Ba6Bi3IBr2 [C2/m] by HSE (remark: doubtful) → m_e* 0.41 m0
Zr2AlC MAX phase [P63/mmc] by r²SCAN → volumetric mass density 5.284 g/cm^3, mean nearest-neighbour (NN) spacing 2.486 Å, a-axis length 3.318 Å, lattice parameter c 14.60 Å, Zr-site bond length averaged over the 3 nearest neighbours 2.295 Å [experimental value: density = 5.3 g/cm³ (theoretical density from lattice parameters), a = 3.323, c = 14.57 Å (powder XRD)]